DFT results

Task: estimate the PBEsol+SOC result for S3 Sn2 Te3 Zr1 (space group P3m1, #156).
Answer: density of states within about 0.2 eV of the Fermi level 0.291 states/eV per atom

Task: estimate the mBEEF result for Bi1 Br5 Sr4 (space group C2/m, #12).
Answer: electron effective mass 0.42 m_e

Q: What does DFT-LDA give for TaCoAg2Al4 (space group P4/mmm)?
A: The density of states within about 0.2 eV of the Fermi level is 0.670 states/eV per atom, the spin polarisation near the Fermi level is -24.38 % and the largest spin moment on one atom is 0.812 μB.

Q: What does r²SCAN give for orthorhombic SrZrO3 (space group Pnma, #62) (+2.4% uniaxial strain along [100])?
A: The energy relative to the unstrained cell is 5.303 meV/atom and the uniaxial stress, positive in tension is 5.117 GPa.

Task: estimate the GGA-PBEsol result for Ag2 Cl6 K1 P1 (space group R3, #146).
Answer: volume 27.0 Å³/atom

Q: What does WC give for Se1 Zn1 (space group P6_3/mmc, #194)?
A: The density of states within about 0.2 eV of the Fermi level is 0.160 states/eV per atom and the mean Fermi velocity is 3.390 10⁵ m/s.

Task: estimate the SevenNet-l3i5 (machine-learned potential) result for Pd1 Sb3 Sc2 (space group P-4m2, #115) (+1.5% biaxial strain in the (001) plane) (remark: doubtful: it relaxed to a cell whose proportions differ from the given one's by over 8%).
Answer: energy relative to the unstrained cell 4.421 meV/atom and mean in-plane stress, positive in tension 2.066 GPa

Task: estimate the rVV10 result for VPt4Se8Te2 (space group P3m1).
Answer: elastic constant C13 33.22 GPa, elastic constant C33 41.89 GPa, elastic constant C44 22.00 GPa, largest spin moment on one atom 1.560 μB and Poisson's ratio (Hill average) 0.288

In the lab, CoPt (P4/mmm) shows an ordered moment of 1.7 μB (for Co, on a powder).
Task: estimate the OFR2 result for L10 CoPt.
Answer: density of states within about 0.2 eV of the Fermi level 0.918 states/eV per atom, mean Fermi velocity 4.244 10⁵ m/s, spin polarisation near the Fermi level -57.96 % and largest spin moment on one atom 1.932 μB

Task: estimate the r²SCAN result for Nb3 Ru4 Zn1 (space group R-3m, #166).
Answer: density of states within about 0.2 eV of the Fermi level 0.503 states/eV per atom, shear modulus (Hill average) 98.48 GPa, Young's modulus (Hill average) 260.4 GPa, elastic constant C11 376.3 GPa, elastic constant C12 172.0 GPa and elastic constant C13 179.1 GPa

Task: estimate the GGA-PBEsol result for As2 In5 Sb3 (space group C2, #5).
Answer: lowest optical phonon at the zone centre (negative if imaginary) 48.43 cm⁻¹

Task: estimate the GGA-PBEsol result for K2 Ni1 O4 Pb1 (space group P2/m, #10) (spins ferromagnetic).
Answer: magnetic moment 0.25 μB/atom

Q: What does DFT-LDA give for As1 Bi1 La2 (space group P4/mmm, #123)?
A: The density of states within about 0.2 eV of the Fermi level is 0.118 states/eV per atom.

Q: What does GGA-PBEsol give for Ag2 Si3 (space group P6_3/mmc, #194)?
A: The formation energy is 0.34 eV/atom.

Task: estimate the DFT-LDA result for HfZr3STe7 (space group P3m1).
Answer: density of states within about 0.4 eV of the Fermi level 0.338 states/eV per atom

Q: What does rVV10 give for benzene I (C6H6) (+0.75% biaxial strain in the (010) plane)?
A: The electron effective mass is 1.68 m_e.